{"formula": "cesium mercury chloride Cs3Hg2Cl7", "sg": "I4/mmm", "xc": "r²SCAN+rVV10", "volume [Å³ per atom]": 31.9}
{"formula": "RhPd2Zn3", "sg": "P4/mmm", "xc": "r2SCAN meta-GGA", "volume [Å³ per atom]": 13.7}
{"formula": "ZrNb3(PO4)6", "sg": "R3", "xc": "r2SCAN meta-GGA", "volume [Å³ per atom]": 14.6}
{"formula": "platinum iridium oxide Pt3IrO8", "sg": "P63mc", "xc": "r2SCAN meta-GGA", "volume [Å³ per atom]": 12.0}
{"formula": "silver scandium plutonium sulfide AgScPuS4", "sg": "Imma", "xc": "r2SCAN meta-GGA", "volume [Å³ per atom]": 23.6}
{"formula": "C11H11BrN2O2", "sg": "P21", "xc": "r²SCAN+rVV10", "volume [Å³ per atom]": 10.2}
{"formula": "lanthanum gold germanide La3Au4Ge2", "sg": "C2/m", "xc": "r2SCAN meta-GGA", "volume [Å³ per atom]": 24.1}
{"formula": "Sc-Ni-Zn compound Sc4Ni2Zn5", "sg": "P2/m", "xc": "r2SCAN meta-GGA", "volume [Å³ per atom]": 16.9}
{"formula": "Sm-type gadolinium metal", "measured": "Gd (P63/mmc): volume = 33.10 Å³/atom (diffraction)", "xc": "r2SCAN meta-GGA", "volume [Å³ per atom]": 34.3}
{"formula": "ScZrRh6", "sg": "P4/mmm", "xc": "r2SCAN meta-GGA", "volume [Å³ per atom]": 15.0}
{"formula": "strontium gold gallium germanide SrAu2GaGe", "sg": "P4/nmm", "xc": "r2SCAN meta-GGA", "volume [Å³ per atom]": 21.3}
{"formula": "LaCuTeSe", "sg": "P21/c", "xc": "r²SCAN+rVV10", "volume [Å³ per atom]": 24.7}